At the DFT (LDA) level, the (100) surface of CrB-type CaSi (space group Cmcm) (6.7 Å film) (remark: doubtful: it includes the strain energy of another functional's geometry) shows a surface energy γ of 1.20 J m⁻².

At the HSE06@PBE level, KNa2SbS4 (001) (space group I-42m) (7.8 Å slab) shows an ionization potential (IP) of 6.97 eV.

According to PBE+D3(BJ), beta-zirconium nitride iodide has a hole effective mass m_h* harmonically averaged over directions of 0.637 m₀.

At the DFT-PBE level, a neutral hydrogen interstitial defect in PbMg2S3O12 (space group P63/m) (cell size N_atoms = 36) shows a theoretical maximum gap around the Fermi energy of 3.198 eV and a theoretical HOMO-LUMO gap of 3.198 eV.

According to DFT-PBEsol, a neutral vacancy on the germanium sublattice (site 2 of 3) in SnGe (space group P3m1) (cell size N_atoms = 24) (remark: doubtful) has a density of states within about 0.4 eV of the Fermi energy of 0.323 states/eV per atom.

At the DFT-PBEsol level, Ga4P3As (space group Amm2) shows a formation enthalpy of -0.38 eV/atom.

At the rSCAN level, a neutral vacancy on the oxygen sublattice (3-fold site) in a sheet of MgH4ZnO4 (cell size N_atoms = 20) (remark: doubtful) shows a CBM depth below vacuum of 0.77 eV.

At the rev-vdW-DF2 level, Hf3ZrN4 (space group Pm-3m) shows a theoretical band gap E_g of 0.00 eV.

Experiment gives PtS2 (P-3m1) a formation enthalpy of -110 kJ/mol (at 298 K). At the MACE-MPA-0+D3(BJ) (machine-learned potential) level, platinum disulfide (space group P-3m1) (remark: doubtful: it relaxed to a cell whose proportions differ from the given one's by over 8%) shows a formation enthalpy of -0.45 eV/atom.

At the DFT-PBEsol level, Au2AgSn (001) (space group Cmcm) (9.8 Å slab) shows a vacuum work function of 4.67 eV.

According to DFT (LDA), an atomically thin sheet of MoReSe2S2 has a density of states within about 0.4 eV of the Fermi energy of 0.393 states/eV per atom.

At the HSEsol level, Sn substituting for Ga in Ag2InGaTe4 (space group I-4) (1 in 4) shows a largest local spin magnetic moment μ_spin of 0.110 μB.